Calculated properties

orthorhombic MoW3Se4Te4 (Pmm2), uniaxially strained by -2% along [001]
functional: PBE+D3(BJ)
atomic volume: 21.8 Å3/atom

hexagonal AlBe (P-6m2), pressure: 8 GPa
functional: LDA
atomic volume: 11.4 Å3/atom

cubic Bi3Sr4 (I-43d)
functional: PET-OMAD-S (machine-learned potential)
atomic volume: 36.0 Å3/atom
lab value: volume = 36.81 Å³/atom (diffraction)

rhombohedral NiPd2Co2 (R3m)
functional: PET-OMat-S (machine-learned potential)
atomic volume: 12.8 Å3/atom